Simulation summary

Formula, Symmetry, System, Functional, Result, observed
orthorhombic NdAg9Au17, "Imm2, no. 44", -, r²SCAN, bulk modulus 126 GPa, -
orthorhombic CsAgHfSe2S, "Pnma, no. 62", -, a fit to the RPA's screening (on r2SCAN's bands), inverse range of the screening 1.23 Å⁻¹, -
TiTe2, P-3c1, (0001) surface, r2SCAN+rVV10, work function 5.00 eV, "TiTe2 (1T-CdI2 type, P-3m1): work function 5.5 eV ((001) face, very-low-energy electron diffraction)"
monoclinic Tl6HgTcP8O16F16, "C2/m, no. 12", -, HSE06, theoretical least direct gap 3.11 eV, -
monoclinic Na20Ag3BiGe8Se28, "P2, no. 3", -, HSEsol, theoretical band gap with spin-orbit coupling 1.23 eV; density 4.14 g/cm³; energy above competing phases 31 meV/atom, -
orthorhombic TiSn3O5, "Pmc21, no. 26", -, r²SCAN, bulk modulus 41 GPa, -
hexagonal Ni2BiSb, "P-6m2, no. 187", -, r²SCAN, density 10.23 g/cm³; cohesive energy 3.64 eV/atom; states at Fermi level 0.52 per eV per atom, -
tetragonal Sr4Sb2O, "I-42d, no. 122", -, r²SCAN, density 3.57 g/cm³; energy above competing phases 197 meV/atom; cohesive energy 3.78 eV/atom, -
ZnInAlO4, Cmcm, -, HSE06, static dielectric constant 11.5, -
cubic Ba2AlTaO6 (barium aluminum tantalate), "Fm-3m, no. 225", -, HSE06, magnetic moment 0.00 μB/atom, -
monoclinic NbS2Cl2, "C2/m, no. 12", -, r2SCAN+D4, shear modulus 17 GPa; Young's modulus 42 GPa, -
hexagonal CaMg2AlN3, "P63mc, no. 186", -, r2SCAN+rVV10, magnetic moment 0.00 μB/atom, -
tetragonal Co2B (dicobalt boride), "I4/mcm, no. 140", (101)-oriented surface, r²SCAN, surface energy 2.79 J/m2, -
orthorhombic Fe3Al4N5, "C222, no. 21", elements: metals, r²SCAN, energy of the cheapest swap of two unlike atoms 1.45 eV, -
(11-23) hexagonal Sc2Fe3Al surface, "P63/mmc, no. 194", -, r²SCAN, surface energy 1.92 J/m2, -
CuZn22GaMo8N32, Cm, -, r2SCANh, theoretical band gap 2.31 eV, -